DFT results

monoclinic La₂AlLuO₆ in Pm, No. 6 / PBE / calculated smallest direct gap: 4.056 eV
monoclinic ZrTi₃Si₃Ge in Pm, No. 6, +3.6% biaxial strain in the (001) plane, other dimensions held / r2SCAN / calculated band gap: 0.00 eV
rhombohedral ZrVC₂ in R3̄m, No. 166 / WC / calculated band gap: 0.00 eV
cubic BaSrTi₂O₆ in Fm3̄m, No. 225, -1% biaxial strain in the (111) plane / PBEsol / energy relative to the unstrained cell: 3.221 meV/atom / mean in-plane stress, positive in tension: -3.988 GPa
rhombohedral ZrSiO₄ in R3̄m, No. 166 / PBE0@PBE / calculated band gap: 6.26 eV [measured: ZrSiO4 (I41/amd): band gap 7.1 eV (estimate from synchrotron-excited luminescence spectra)]
SbNbSe₄, 2D sheet, +1.5% biaxial strain in its plane / PET-OMat-S (machine-learned potential) / energy relative to the unstrained cell: 3.838 meV/atom / mean in-plane stress, positive in tension: 0.941 N/m
hexagonal CaHCl in P6₃/mmc, No. 194 / GW (G₀W₀@PBE) / calculated band gap: 6.17 eV
orthorhombic MgCuPCl in Pmm2, No. 25, +1.5% uniaxial strain along [100], other dimensions held / PBE / mean distance to the nearest neighbour: 2.329 Å / shortest distance from P to its first shell of neighbours: 2.211 Å / longest distance from P to its first shell of neighbours: 2.506 Å